First-principles data

Q: What does GGA-PBEsol give for Nb3Sb (Pm-3n) (-0.8% biaxial strain in the (001) plane)?
A: The V/N is 17.7 Å3/atom.
Measurements on unstrained Nb3Sb (Pm-3n) find a volume of 18.19 Å³/atom (diffraction).

Task: estimate the vdW-DF-cx result for Lu2ZrN2S2 (P-6m2).
Answer: computed band gap 0.77 eV

Q: What does GGA-PBEsol give for Zn2SiO4-II (uniaxial strain ε = +2.4% along [001])?
A: The computed min. direct gap is 2.760 eV.
When unstrained Zn2SiO4 (willemite, R-3) is measured, the band gap is 5.4 eV.

Task: estimate the PBE+U result for Sr2FeVO6 (P4/mmm) (under 16 GPa pressure).
Answer: electronic density of states near the Fermi level (within about 0.2 eV) 0.141 states/eV per atom, spin polarization around the Fermi energy 99.50 % and largest on-site spin moment 3.896 μ_B